PBE+D3(BJ) gives trigonal Bi1 Sb1 Se2 in P3m1 a calculated band gap of 0.0 eV.

PET-OMat-S (machine-learned potential) gives cubic ordered InAs0.25Sb0.75 in P-43m (in the Ga4AsSb3 lattice) a lowest optical phonon at the zone centre (negative if imaginary) of -44.32 cm⁻¹.

rVV10 predicts that trigonal Nb1 S6 Sn2 in P-3m1 (under 2 GPa pressure) has a density of states within about 0.2 eV of the Fermi level of 0.283 states/eV per atom.

DFT (PBEsol) predicts that hexagonal Mn2P (dimanganese phosphide) in P-62m has a density of 7.002 g/cm³, a mean distance to the nearest neighbour of 2.293 Å, a lattice constant a of 6.001 Å, a lattice constant c of 3.213 Å and a mean distance from the Mn site to its first shell of neighbours of 2.464 Å. In experiments on it, the density is 6.333 g/cm³ (X-ray) and a = 6.081, c = 3.46 Å (Fe2P type).

DFT (PBE) predicts that rhombohedral ordered Ga0.2Al0.8P0.2As0.8 in R3m (under biaxial strain of +2% in the (0001) plane) has a lattice constant a of 4.102 Å, a lattice constant c of 48.78 Å, a density of 3.562 g/cm³, a mean distance to the nearest neighbour of 2.464 Å, a shortest distance from As to its first shell of neighbours of 2.479 Å and a longest distance from As to its first shell of neighbours of 2.506 Å.

DFT (PBE) predicts that zabuyelite (lithium carbonate) in C2/c (under biaxial strain of -2.25% in the (100) plane) (remark: doubtful) has a hole mass (harmonic mean over directions) of 5.292 m_e.

PBE+D3(BJ) predicts that monoclinic Ga1 Te4 V1 in P2/m (-1% uniaxial strain parallel to [001]) has a net moment of 0.0 μB per atom.

DFT (PBEsol) gives zircon-type yttrium orthovanadate (-1.5% uniaxial strain parallel to [110]) a mean transverse strain of 0.620 %.

DFT (PBE) gives 1H-CaAlSi (remark: without LO-TO splitting) a top optical phonon of 446 cm⁻¹.

DFT-LDA predicts that hexagonal Al1 N2 Y1 in P-6m2 has a volume of 14 Å³ per atom.

MACE-MPA-0 (machine-learned potential) gives tetragonal Al1 Nb1 O6 Pb2 in P4/mmm a lowest optical phonon at the zone centre (negative if imaginary) of -99.79 cm⁻¹.

r2SCAN meta-GGA predicts that cubic C3 N1 Ti4 in Pm-3m (remark: doubtful: it includes the strain energy of another functional's geometry) has an energy of formation of -1.3 eV per atom.

r2SCAN meta-GGA gives tetragonal ordered W0.75Mo0.25O3 in I4mm (-0.8% uniaxial strain parallel to [001]) a lattice constant a of 7.521 Å, a lattice constant c of 7.900 Å, a density of 6.240 g/cm³, a mean distance to the nearest neighbour of 1.821 Å, a shortest distance from Mo to its first shell of neighbours of 1.724 Å and a longest distance from Mo to its first shell of neighbours of 1.895 Å.

DFT (PBE) predicts that hexagonal Ge1 Hf1 O4 in P63mc has a volume of 26 Å³ per atom. As measured, Ge1 Hf1 O4 (I41/a) has a volume of 10.34 Å³/atom (diffraction).

r2SCAN meta-GGA gives tetragonal Ca3 La1 Si8 in P-4m2 a volume of 21 Å³ per atom.

LDA (VWN) predicts that hexagonal Nb1 Sc1 Se4 in P-6m2 (under biaxial strain of +2.4% in the (0001) plane) has a density of states within about 0.2 eV of the Fermi level of 1.180 states/eV per atom.